Calculated properties

| Formula | Symmetry | Method | Volume [Å³ per atom] | experiment |
|---|---|---|---|---|
| Zr4Tl2C2N | No. 166 | r2SCAN meta-GGA | 16.4 | - |
| CaLaPd6B | No. 216 | r2SCAN meta-GGA | 16.6 | - |
| Rb3B4C32 | P2/m | r2SCAN meta-GGA | 14.6 | - |
| GaC2H6TeCl | P1 | r2SCAN+rVV10 | 14.4 | - |
| BaReSbO7 | R-3 | r2SCAN meta-GGA | 15.6 | - |
| X1-Y2SiO5 | - | r2SCAN meta-GGA | 12.5 | Y2SiO5 (C2/c): volume = 13.83 Å³/atom (diffraction) |
| LiReO3 | Pccn | r2SCAN meta-GGA | 9.2 | - |
| MgHf16Ni31Al16 | No. 217 | r2SCAN meta-GGA | 13.9 | - |
| HfB4O8 | C2/c | r2SCAN meta-GGA | 8.1 | - |
| Pd6PtGeTe2 | No. 107 | r2SCAN meta-GGA | 17.0 | - |
| alpha-NaFeO2-type SrHfN2 | R-3m | r2SCAN+rVV10 | 14.2 | - |
| Ca7Cu8NiO16 | No. 42 | HSE06 hybrid DFT | 11.9 | - |
| skinnerite (Cu3SbS3) | - | r2SCAN meta-GGA | 19.0 | Cu3SbS3 (I-43m): volume = 19.51 Å³/atom (diffraction) |
| HoPdSb | No. 216 | r2SCAN meta-GGA | 23.3 | - |
| Sc2GeTe | No. 166 | r2SCAN meta-GGA | 23.4 | - |
| Sr9Ge2S8 | No. 3 | r2SCAN meta-GGA | 29.1 | - |
| Rb4La4Ta6ReSbO28 | No. 1 | r2SCANh | 15.2 | - |
| Cu3AuZn2 | No. 12 | r2SCAN meta-GGA | 13.2 | - |
| Y3InAs2Te2 | No. 166 | r2SCAN meta-GGA | 29.1 | - |
| Sc5Te7 | No. 11 | r2SCAN+rVV10 | 29.0 | - |
| ordered Na0.5Li0.5CdAlF6 | No. 149 | r2SCAN+rVV10 | 11.7 | - |
| Rb2HgH4 | No. 11 | r2SCAN meta-GGA | 23.2 | - |
| Sr4YBi2AlO12 | P21/c | r2SCAN+rVV10 | 13.6 | - |
| Bi2OSe2 | P4/nmm | r2SCAN+rVV10 | 23.9 | - |